DFT results

compound, symmetry, theory, volume [Å³/atom], experiment
SrBaCaNSb, #47, DFT-LDA, 26.5, -
HfRhCoGa, #216, PET-OMat-S (machine-learned potential), 14.8, -
SnPbSi₄CGe₅, #146, DFT (PBEsol), 21.3, -
Ni6AuAg3InSn, P3m1, N12, 15.7, -
Sr₂Hg₄In₂BiSb, #8, r2SCAN meta-GGA, 29.0, -
ScNi3Ga2, P63/mmc, DFT (PBEsol), 13.2, -
AlInO₃, #12, r2SCAN meta-GGA, 11.8, -
ZrCoGe, #129, MACE-MPA-0 (machine-learned potential), 15.9, -
Ir₃RhAl₄, #139, r2SCAN meta-GGA, 13.4, -
IrRhAl₄, #12, DFT (PBEsol), 13.9, -
PdIr₂Si₂, #12, HSE06 hybrid DFT, 14.3, -
HfTiInAl, #139, vdW-DF2, 20.0, -
Yb₆O₆SeS₂, #162, HSE06 hybrid DFT, 15.5, -
Sr₂RuH₆, #225, DFT-LDA, 11.5, volume = 12.19 Å³/atom (diffraction)
Cu₂ZnI₄, #121, PET-MAD-S 1.6 (machine-learned potential), 31.0, -
CaV₂B₆, #71, OFR2, 9.6, -